DFT results

Crystal  Symmetry  Case  Functional  Remark  Result  expt.
V$_{2}$YLaO$_{6}$  Pmn2$_{1}$, #31  -  DFT-PBEsol  -  lattice constant a 7.655 Å; lattice constant b 5.556 Å; lattice constant c 5.356 Å; density 6.206 g/cm³; mean distance to the nearest neighbour 2.050 Å; shortest distance from V to its first shell of neighbours 1.972 Å  -
Cd$_{6}$Sb$_{3}$As  R-3m, #166  -  MACE-MPA-0 (machine-learned potential)  -  formation energy 0.09 eV per atom  -
Cs$_{6}$S$_{2}$ICl  P-6m2, #187  -  DFT (LDA)  -  calculated band gap 1.57 eV  -
TiBaO$_{3}$  Amm2, #38  under biaxial strain of +3% in the (001) plane, other dimensions fixed  PBE0  -  calculated band gap 4.39 eV  unstrained TiBaO3 (perovskite, P4mm): band gap 3.3 eV (approximate)
metacinnabar (HgS)  -  keeping the CdS lattice  hybrid DFT (HSE06)  -  calculated band gap 0.49 eV  HgS (F-43m): optical gap 0.54 eV (film, absorption edge from transmission and reflection)
AlAuCl$_{4}$  R-3m, #166  -  PBE+D3(BJ)  -  formation energy -0.54 eV per atom  -
PdMnOSe  Cm, #8  -  DFT-PBEsol  doubtful: it includes the strain energy of another functional's geometry  formation energy -0.59 eV per atom  -
Ni$_{5}$Pt$_{4}$Fe$_{2}$Mn  Pmm2, #25  -1.5% [100] uniaxial strain  DFT-PBEsol  -  volume 12.4 Å³ per atom  -
NbTi$_{2}$N$_{3}$  P-3m1, #164  -0.75% [0001] uniaxial strain  LDA (VWN)  -  density of states within about 0.2 eV of the Fermi level 0.448 states/eV per atom  -
CuSnO2  P4mm  -  PBE+D3(BJ)  without LO-TO splitting  highest zone-center phonon frequency 530 cm⁻¹  -
HfGeSi$_{2}$O$_{8}$  I-4m2, #119  -  DFT-PBEsol  -  mean electron effective mass 0.37 electron masses  -
tetragonal RuTa  -  -  PET-OMat-S (machine-learned potential)  -  elastic constant C44 58.16 GPa; Poisson's ratio (Hill average) 0.377; longitudinal speed of sound in a polycrystal 4.776 km/s; transverse speed of sound in a polycrystal 2.121 km/s; elastic Debye temperature 282.9 K  -
NaCoF4  Cmmm  -0.5% biaxial strain in the (001) plane  DFT-PBEsol  -  lattice constant a 6.856 Å; lattice constant b 7.092 Å; lattice constant c 3.135 Å; density 3.440 g/cm³; mean distance to the nearest neighbour 1.955 Å; shortest distance from F to its first shell of neighbours 1.825 Å  -
CrTaSe4  -  sheet, +1.6% uniaxial strain along a shortest lattice vector  DFT-PBEsol  -  work function 5.07 eV  -
Sn$_{2}$ZnNa$_{6}$  C2/m, #12  -  optB88-vdW  -  density of states within about 0.2 eV of the Fermi level 0.106 states/eV per atom  -
CuAgCl$_{2}$  P3m1, #156  under biaxial strain of +2.4% in the (0001) plane, other dimensions fixed  PET-OMat-S (machine-learned potential)  without LO-TO splitting  highest zone-center phonon frequency 213 cm⁻¹  -
TiSiO$_{4}$  Cmmm, #65  -  DFT-PBEsol  doubtful  lowest optical phonon at the zone centre (negative if imaginary) 92.11 cm⁻¹; mean electronic relative permittivity 5.738; long-wavelength refractive index (mean over directions) 2.396  -
K2NaMnF6  I4/mmm  -1.2% biaxial strain in the (001) plane  DFT-PBE  -  strain normal to the (001) plane 0.740 %  -
monoclinic Cu$_{2}$GeS$_{3}$  -  -  r2SCAN+rVV10  -  calculated smallest direct gap 0.406 eV  band gap 1.65 eV (powder, 295 K, quantum-efficiency edge)
SnGeBi$_{2}$Sb$_{2}$S$_{8}$  P2, #3  -  MACE-MPA-0 (machine-learned potential)  -  lowest optical phonon at the zone centre (negative if imaginary) -163.9 cm⁻¹  -
Nb$_{3}$CN$_{2}$  P-3m1, #164  -  MACE-MPA-0 (machine-learned potential)  -  formation energy -0.80 eV per atom  -
HfNbV2O8  P2/m  -  DFT (LDA)  -  shortest distance from Hf to its first shell of neighbours 2.027 Å; longest distance from Hf to its first shell of neighbours 2.072 Å  -
PbCsBr$_{2}$I  P4/mmm, #123  biaxial ε$_{∥}$ = -0.8%, (100) plane  GW (G₀W₀@PBE)  -  calculated band gap 2.01 eV  -
HfSe$_{2}$  -  ultrathin sheet  DFT (r2SCAN)  -  lowest optical phonon at the zone centre (negative if imaginary) 104.4 cm⁻¹  -
macedonite (TiPbO$_{3}$)  -  biaxial ε$_{∥}$ = -3%, (001) plane  DFT-PBEsol  -  lattice constant a 3.759 Å; lattice constant c 4.633 Å; density 7.688 g/cm³; mean distance to the nearest neighbour 1.975 Å; shortest distance from Pb to its first shell of neighbours 2.469 Å; longest distance from Pb to its first shell of neighbours 2.765 Å  unstrained TiPbO3 (P4mm): density 7.9 g/cm³ (single crystal); unstrained TiPbO3 (P4mm): a = 3.904, c = 4.157 Å (295 K, experimental ambient value quoted from Joseph et al.)
SnSi$_{7}$C$_{8}$  Pm, #6  +4.5% [010]/[001] shear strain  DFT-PBE  -  mean electron effective mass 0.36 electron masses  -
BiLi$_{2}$SbS$_{4}$  Pmma, #51  -  hybrid DFT (HSE06)  -  calculated band gap 0.00 eV  -
Al$_{2}$GaN$_{3}$  Pmmn, #59  -  DFT-PBEsol  -  volume 8.7 Å³ per atom  -
NbAs  I4$_{1}$md, #109  -  DFT (r2SCAN)  -  density 7.933 g/cm³; mean distance to the nearest neighbour 2.623 Å; lattice constant a 3.457 Å; lattice constant c 11.76 Å; mean distance from the Nb site to its 6 nearest neighbours 2.627 Å  density 7.93 g/cm³ (tetragonal), a = 3.449, c = 11.665 Å
NdFe3Co4O12  P1  -  PBE+U  4f levels left out  calculated gap between filled and empty bands at the mesh's k-points, which can be wider than the band gap (0 if under 0.1 eV) 0.54 eV  -
VMnP$_{2}$  P-3m1, #164  -  DFT-PBE  -  density of states within about 0.2 eV of the Fermi level 0.729 states/eV per atom; mean Fermi velocity 2.522 10⁵ m/s; spin polarisation near the Fermi level -5.19 %; largest spin moment on one atom 1.814 μB  -
AuSbPCl  P3m1, #156  -  r2SCAN+rVV10  doubtful  density of states within about 0.2 eV of the Fermi level 0.337 states/eV per atom  -